## Ca₂SnBr₆ in P3̄1m
r²SCAN+rVV10 results
energy separation between the two highest valence bands: 1.47 eV

## ilmenite-type LiNbO3 in R-3
r²SCAN shifted to the HSE06 gap results
refractive index for 589 nm light polarised normal to the c axis: 2.19
RI at 589 nm (along c): 1.93
observed: LiNbO3 (R3c): refractive index = 2.2 (at 550 nm, along c, 300 K); LiNbO3 (ferroelectric, trigonal, R3c): refractive index = 2.286 (single crystal, at 633 nm, in the basal plane)

## TaV₄Mn₅ in P4/mmm
r²SCAN results
V/N: 13.6 Å³/atom

## YAuO₂ in R3̄m
r²SCAN shifted to the HSE06 gap results
n∞: 2.24
high-frequency relative permittivity: 5.02
real part of the complex refractive index at 589 nm: 2.35
optical birefringence (λ → ∞): 0.127
birefringence value (Δn) at λ = 589 nm: 0.191
Abbe number: 14

## ScHfPt2 in Cmcm
r²SCAN results
dNN(Hf–Pt): 2.68 Å
dNN(Sc–Pt): 2.75 Å

## ordered Ba₁.₅Ca₀.₅Au in C2/m
r²SCAN results
electric field gradient (EFG) Vzz at calcium nuclei: -0.52 ×10²¹ V/m²
electric field gradient asymmetry η at the calcium nucleus: 0.48
Ca quadrupolar coupling magnitude: 0.516 MHz
position of the highest-frequency peak in the calcium NQR spectrum: 0.108 MHz

## C₈H₇BaNO₅ in P1̄
r²SCAN+rVV10 results
B0: 31 GPa

## hexagonal perovskite caesium cadmium chloride
HSE06 results
theoretical VBM–CBM gap: 4.00 eV
observed: optical gap = 4.75 eV (optical absorption)

## phosphorus oxynitride (PON) in Cc
HSE06 results
theoretical VBM–CBM gap: 6.36 eV

## Zr₆MnSb₂ in P6̄2m
r²SCAN results
G: 57.2 GPa
E-modulus: 146 GPa
Poisson's coefficient ν: 0.27
calculated density: 7.15 g/cm3
bulk modulus under hydrostatic loading: 105 GPa
elastic anisotropy (universal index): 0.48

## C₈H₈NO₉Pr in P1̄
r²SCAN+rVV10 results
ratio of bulk to shear moduli (K/G): 2.19
longitudinal sound velocity: 4.42 km s⁻¹
shear-wave speed cs: 2.35 km s⁻¹
average acoustic velocity: 2.63 km s⁻¹
Debye temperature θD: 371 K
theoretical minimum κL: 1.1 W m⁻¹ K⁻¹

## Zr₆PtZn in I4/mmm
r²SCAN results
L*: 83
a* value: 0.00
yellowness (b*): 7
chroma C*: 7

## Ba₃SrBiO₆ in R3̄
r²SCAN results
Ba 5p electron count per atom (filled states): 5.9
occupied Ba 5p band center relative to the valence band maximum: -12.24 eV
Bi 6s electron count per atom (filled states): 1.4
occupied Bi 6s band center relative to the valence band maximum: -9.56 eV
Bi 6p electron count per atom (filled states): 1.3
occupied Bi 6p band center relative to the valence band maximum: -4.32 eV

## Mn₃Fe₂O₈ in Pmn2₁
r²SCAN+U results
mh* along b: 2.5 m0
hole effective mass along the a axis: 2.6 m0
hole mass parallel to the c-axis: 44 m0

## CaTcIrSi₂ in I4̄m2
r²SCAN results
L*: 74
a* value: 0.00
yellowness (b*): 5
chroma C*: 5

## Sr₄GaAs₄ in P4₂/nmc
r²SCAN+rVV10 results
resistivity–mean free path product along the worst axis: 47.2 ×10⁻¹⁶ Ω m²